Calculations on ReCaRbO₅ in Cmcm, orthorhombic with r²SCAN yield a net magnetization of 0.00 μ_B/atom.
With r2SCAN+rVV10, we obtain for Na₁₀H(CH₃)(CN₂)₄ in P1̄, triclinic a volumetric mass density of 2.07 g cm⁻³, a signed distance to the hull of all other phases (positive above) of 36 meV per atom and a cohesive energy per atom of 4.10 eV atom⁻¹.
With r²SCAN, we obtain for ScTeS in C2/m a volumetric mass density of 3.98 g cm⁻³, a signed distance to the hull of all other phases (positive above) of 150 meV per atom, a cohesive energy per atom of 4.56 eV atom⁻¹ and an electronic density of states at the Fermi level N(E_F) of 0.16 per eV per atom.
Calculations on RhCsO₂ in P6₃/mmc, hexagonal with r²SCAN yield a net magnetization of 0.00 μ_B/atom.
Calculations on Ba₄Al₆O₁₄ in I4̄2m, tetragonal with HSE yield a theoretical energy band gap of 3.95 eV.
Calculations on Hf₂Ba₃O₇ in I4/mmm, tetragonal with r²SCAN yield a surface energy weighted by Wulff facet area fractions of 0.87 J m-2, a percentage area of the main crystallographic form in the equilibrium habit of 47 %, a flatness of the equilibrium crystal shape of 1.79, an equilibrium crystal shape (ECS) elongation of 1, an ECS sphericity of 0.83 and a 5 nm particle formation energy of -3.396 eV atom⁻¹.
Calculations on Cu₂₇Se₁₆ in Pmm2, orthorhombic with r²SCAN yield a net magnetization of 0.00 μ_B/atom.
With r2SCAN+rVV10, we obtain for beta-tellurium dioxide a volumetric mass density of 5.80 g cm⁻³, a signed distance to the hull of all other phases (positive above) of 7 meV per atom and a cohesive energy per atom of 3.85 eV atom⁻¹. In the lab, it shows a density of 5.91 g/cm³ (orthorhombic, 273 K). In the lab, TeO2 (P41212) shows a cohesive energy of 3.57 eV per atom (heats of formation).
With HSE, we obtain for BaZn2B3As2N3 in P321 a theoretical direct gap E_g^dir of 1.34 eV and a theoretical electronic band gap E_g with SOC included of 1.24 eV.
With r2SCAN+rVV10, we obtain for the (221) surface plane of TiCs₂Te₃ in Cmcm, orthorhombic a specific surface energy of 0.28 J m-2.
With r2SCAN+D4, we obtain for TaTe2 in P21/m an average volume per atom of 27.3 Å³ per atom. Experimentally, TaTe2 (C2/m) has a volume of 26.32 Å³/atom (diffraction).
Calculations on RhMg₂Ge in P6₃/mmc, hexagonal with LDA yield a shear elastic modulus of 58 GPa and an elastic modulus of 147 GPa.
Calculations on the (11-20) surface of Zr2Sn in P63/mmc with r²SCAN yield a work function Φ of 4.06 eV.
With r²SCAN, we obtain for the (221̄) surface plane of Pd₁₃Fe in C2/m, monoclinic a specific surface energy of 1.63 J m-2.
Calculations on Ir₆Sr₂KSi₆ in Fmmm, orthorhombic with r²SCAN yield a compression modulus of 96 GPa.
Calculations on Co₂FeTiSb₂ in P4̄m2, tetragonal with r²SCAN yield a volumetric mass density of 7.79 g cm⁻³, a signed distance to the hull of all other phases (positive above) of 120 meV per atom, a cohesive energy per atom of 4.28 eV atom⁻¹ and an electronic density of states at the Fermi level N(E_F) of 0.24 per eV per atom.
With r²SCAN, we obtain for CoSr₂GeO₆ in P4/mmm, tetragonal a heat of formation of -2.18 eV atom⁻¹.
With r2SCAN+rVV10, we obtain for Ag₉Te₄ in I4₁22, tetragonal a volumetric mass density of 8.32 g cm⁻³, a signed distance to the hull of all other phases (positive above) of 88 meV per atom, a cohesive energy per atom of 2.93 eV atom⁻¹ and an electronic density of states at the Fermi level N(E_F) of 0.22 per eV per atom.
With r²SCAN, we obtain for IrPrH₆ in R3̄m, rhombohedral a volumetric mass density of 7.68 g cm⁻³ and a signed distance to the hull of all other phases (positive above) of -78 meV per atom.
With r²SCAN, we obtain for the (015) surface plane of AuPtMn in Imm2, orthorhombic a specific surface energy of 1.39 J m-2.
With r²SCAN, we obtain for CaIrO3 in P21/c a shear elastic modulus of 69 GPa and an elastic modulus of 182 GPa.
Calculations on Mo₃CuCsO₁₀ in P2₁/m, monoclinic with HSE yield a heat of formation of -1.81 eV atom⁻¹.
Calculations on Ir at infinite dilution in IrRu₇B₁₆ in Imm2, orthorhombic with r²SCAN yield a dopant solution energy of -0.32 eV, a dopant solution energy at the solubility limit of 0.21 eV, a solute misfit volume ΔV of 1.2 Å3 and a dopant–vacancy binding energy of 0.54 eV.
With HSE, we obtain for Pb7Ti3O7I12 in P-3 a theoretical energy band gap of 3.15 eV.
With HSE, we obtain for Si39BC39As in P1 a theoretical energy band gap of 2.93 eV.
Calculations on Al₈SrK₇O₁₅N in P1̄, triclinic with r²SCAN yield a theoretical energy band gap of 3.04 eV.
With r²SCAN, we obtain for Ni₄La₃Br in R3̄m, rhombohedral (remark: the magnetic order is undecided) a site magnetic moment (max.) of 0.35 Bohr magnetons, a saturation magnetic polarisation J_s of 0.00 T, a spin polarization ratio at the Fermi energy (absolute value) of 0.00 % and a min(E_non-FM) − E_FM of -2 meV per magnetic atom.
Calculations on NaTa7Nb2W4Se2 in P4/mmm with r²SCAN yield an average volume per atom of 17.7 Å³ per atom.
With r²SCAN, we obtain for lanthanum tantalate in I4₁/amd, tetragonal a net magnetization of 0.00 μ_B/atom.
Calculations on Mn₁₆VNb₁₅ in Fm3̄m, cubic with r²SCAN yield an average volume per atom of 14.1 Å³ per atom.
With derived from HSE06, and from the study of a defect (r2SCAN, against HSE06's band edges, with one trapped carrier's self-interaction removed), we obtain for a substitutional lithium impurity at the zinc site in rock salt zinc oxide a depth of the dopant acceptor level from the nearest band edge of 0.16 eV.
With r2SCAN+rVV10, we obtain for a neutral tellurium monovacancy in Zn₂Mg₄As₂Te₃ in I4̄m2, tetragonal a net moment change per monovacancy (ΔM_vac) of 0.00 Bohr magnetons.